DFT results

[r2SCAN+rVV10] Ca5In2Sb6 [Pbam, no. 55]: ΔEf = -0.9 eV per atom
[r2SCAN+rVV10] Sr5Te2S3 [P-3m1, no. 164]: ΔEf = -2.3 eV per atom
[r2SCAN+rVV10] In4Se5S [I-4m2]: ΔEf = -0.7 eV per atom
[r2SCANh] MgInAsTe [Pmn21]: ΔEf = -0.7 eV per atom
[r²SCAN] Hf3BN [P21/m, no. 11]: ΔEf = -1.2 eV per atom
[r2SCAN+rVV10] LiMoO2(AsO4) [Pna21]: ΔEf = -1.9 eV per atom
[r2SCAN+U] BiMg6ScO9 [P21/m, no. 11]: ΔEf = -2.9 eV per atom
[r2SCAN+D4] rhombohedral Sb2Te3 [R-3m]: ΔEf = -0.1 eV per atom [observed: formation enthalpy -56.5 kJ/mol (rhombohedral, 298 K)]
[r²SCAN] KNa7Ba4Mg4(PO4)8 [P1, no. 1]: ΔEf = -2.8 eV per atom
[r²SCAN] Ta3TcS6 [P6322, no. 182]: ΔEf = -1.2 eV per atom
[r2SCAN+rVV10] Ag2MoO4 (silver molybdate) [Pnma, no. 62]: ΔEf = -1.3 eV per atom [observed: Ag2MoO4 (Fd-3m): formation enthalpy -840.9 kJ/mol]
[r2SCAN+rVV10] CsLiLa2Th5Sb8 [P3m1, no. 156]: ΔEf = -1.1 eV per atom
[GGA-PBEsol] LuHf2Ta4N8 [P2/m]: ΔEf = -1.5 eV per atom
[r2SCAN+rVV10] BaSi2O5 (barium disilicate) [Pnma, no. 62]: ΔEf = -3.2 eV per atom [observed: formation enthalpy -585.5 kcal/mol (298 K)]
[r²SCAN] SmUN2 [R-3m, no. 166]: ΔEf = -1.6 eV per atom
[r²SCAN] CuMgPS4 [I-4, no. 82]: ΔEf = -0.7 eV per atom
[r²SCAN] Li2MgHfO4 [I-4m2]: ΔEf = -3.0 eV per atom
[r²SCAN] CdZnHf4N3 [P63mc]: ΔEf = -1.2 eV per atom
[r2SCAN+D4] HfMo6S14I4Br2Cl6 [C2]: ΔEf = -0.9 eV per atom
[r2SCANh] Mg6Nb5O17(PO4) [P1]: ΔEf = -2.9 eV per atom
[r2SCAN+U] Mn15Si8O32 [P1, no. 1]: ΔEf = -2.5 eV per atom
[r²SCAN] NaTl [P4/mmm]: ΔEf = -0.1 eV per atom [observed: NaTl (Fd-3m): formation enthalpy -33.08 kJ/mol (298 K)]
[r²SCAN] Hf3Ta3Sn2C4 [P-3m1]: ΔEf = -0.7 eV per atom
[HSE] La5Y3O12 [I213, no. 199]: ΔEf = -3.6 eV per atom
[r²SCAN] Tl2Mg12Cd4InAlSe18 [P1]: ΔEf = -1.2 eV per atom
[r²SCAN] Cu2Mo4O13 [P-1, no. 2]: ΔEf = -1.8 eV per atom
[r2SCAN+rVV10] MgCd2Se3 [Imm2, no. 44]: ΔEf = -1.0 eV per atom
[r2SCAN+rVV10] KReN2 [Cmce, no. 64]: ΔEf = -0.3 eV per atom
[r²SCAN] La2WMoN6 [Pc, no. 7]: ΔEf = -1.1 eV per atom
[r2SCAN+rVV10] 1T-Ta2CS2 [P-3m1]: ΔEf = -1.1 eV per atom
[r²SCAN] RbSrB3O6 [C2221, no. 20]: ΔEf = -2.7 eV per atom
[r²SCAN] Ti9CdTlB16 [P3m1, no. 156]: ΔEf = -1.0 eV per atom